First-principles data

Q: What does GGA-PBEsol give for a (11-20)-oriented surface of trigonal TlIn₂P₃ (space group P3m1, #156) (6.3 Å film)?
A: The calculated Eg^dir is 0.960 eV.

Task: estimate the HSE06@PBE result for a (10-10)-oriented surface of 4H-silicon carbide (8.0 Å film, hydrogen-capped).
Answer: calculated Eg^dir 3.785 eV
As measured, bulk SiC (cubic, F-43m) has a smallest direct gap of 6.0 eV (300 K).

Task: estimate the HSE06@PBE result for monoclinic ordered InSe₀.₅S₀.₅ (space group Pm, #6).
Answer: calculated Eg^dir 1.300 eV

Task: estimate the DFT-LDA result for a (0 0 1)-oriented surface of beta-gallium oxide (5.6 Å film).
Answer: calculated Eg^dir 1.556 eV
Measurements on bulk Ga2O3 (β, C2/m) find a smallest direct gap of 4.9 eV (ARPES).

Q: What does HSE06@PBE give for a sheet of r-BN (space group R3m) (4 layers)?
A: The calculated Eg^dir is 5.740 eV.
As measured, BN (hexagonal (layered), P63/mmc) has a smallest direct gap of 6.42 eV (film, 300 K, photocurrent excitation spectroscopy).

Task: estimate the WC result for a (11-20)-oriented surface of rhombohedral ordered CdS₀.₅Se₀.₅ (space group R3m, #160) (6.4 Å film).
Answer: calculated Eg^dir 1.541 eV

Q: What does HSE06@PBE give for monoclinic RbInBr₄ (space group P2₁/c, #14)?
A: The calculated Eg^dir is 3.054 eV.

Task: estimate the GGA-PBEsol result for a (1 0 0)-oriented surface of alpha-LiSiNO (7.8 Å film).
Answer: calculated Eg^dir 3.599 eV

Q: What does DFT-LDA give for a (11-20)-oriented surface of hexagonal ordered Mg₀.₅Zn₀.₅O (space group P-6m2, #187) (7.0 Å film)?
A: The calculated Eg^dir is 2.630 eV.
Experimentally, Mg0.5Zn0.5O (alloy, P63mc) has a band gap of 4.5 eV (film).

Task: estimate the DFT-LDA result for the (100) surface of rutile SnO2 (space group P42/mnm) (11.9 Å film).
Answer: calculated Eg^dir 1.436 eV
When SnO2 (P42/mnm) is measured, the band gap is 3.6 eV (n-type).

Q: What does HSE06@PBE give for an isolated sheet of 3R-MoSSe (space group R3m, #160) (1 layer)?
A: The calculated Eg^dir is 2.311 eV.

Task: estimate the r2SCAN meta-GGA result for rhombohedral ScSbSe₂Te (space group R3m, #160).
Answer: calculated Eg^dir 0.701 eV

Task: estimate the GGA-PBEsol result for the (10-10) surface of HfZrC2 (space group R-3m) (3.8 Å film).
Answer: calculated Eg^dir 0.483 eV

Task: estimate the HSE06@PBE result for CdI2-type hafnium diselenide.
Answer: calculated Eg^dir 2.261 eV
As measured, HfSe2 (P-3m1) has a smallest direct gap of 2.02 eV (1T, reflectivity).

Task: estimate the GLLB-SC result for a (1 1 0)-oriented surface of zinc-blende aluminum nitride (10.8 Å film).
Answer: calculated Eg^dir 5.616 eV
When AlN (F-43m) is measured, the smallest direct gap is 5.93 eV (film, spectroscopic ellipsometry).

Q: What does HSE06@PBE give for a (10-10)-oriented surface of trigonal Cd₅MgS₅Se (space group P31m, #157) (18.6 Å film)?
A: The calculated Eg^dir is 2.509 eV.

Task: estimate the HSE06@PBE result for rhombohedral PbSiCTe (space group R3m, #160).
Answer: calculated Eg^dir 0.908 eV

Task: estimate the HSE06@PBE result for a (10-10)-oriented surface of hexagonal LiCaP (space group P-62m, #189) (12.0 Å film).
Answer: calculated Eg^dir 1.571 eV

Task: estimate the RPBE+D3 result for hexagonal PbI₂ (lead iodide) (space group P6₃mc, #186).
Answer: calculated Eg^dir 2.323 eV
Experiment gives it a band gap of 2.56 eV (4-layer polytype, 4.2 K).

Q: What does PBE+D3 give for a (0 1 0)-oriented surface of beta-NaFeO2-type lithium indium diselenide (8.6 Å film)?
A: The calculated Eg^dir is 1.855 eV.
Experimentally, bulk LiInSe2 (Pna21) has a band gap of 2.86 eV.

Q: What does HSE06 hybrid DFT give for a (1 1 0)-oriented surface of tetragonal ordered Sc₀.₅In₀.₅N (space group P4/mmm, #123) (9.1 Å film)?
A: The calculated Eg^dir is 1.494 eV.

Q: What does HSE06@PBE give for a (1 0 0)-oriented surface of orthorhombic ordered Ge₀.₅Si₀.₅O₂ (space group Pmn2₁, #31) (5.6 Å film)?
A: The calculated Eg^dir is 4.801 eV.

Q: What does GGA-PBEsol give for a (0001)-oriented surface of β-silicon nitride (space group P6₃/m, #176) (4.4 Å film)?
A: The calculated Eg^dir is 1.298 eV.
Measurements on bulk Si3N4 (Fd-3m) find a band gap of 5.05 eV.

Q: What does PBE0@PBE give for a (0001)-oriented surface of quartz-type germanium dioxide (7.7 Å film)?
A: The calculated Eg^dir is 5.149 eV.
Experiment gives bulk GeO2 (hexagonal, quartz type, P3121) a band gap of 6.6 eV.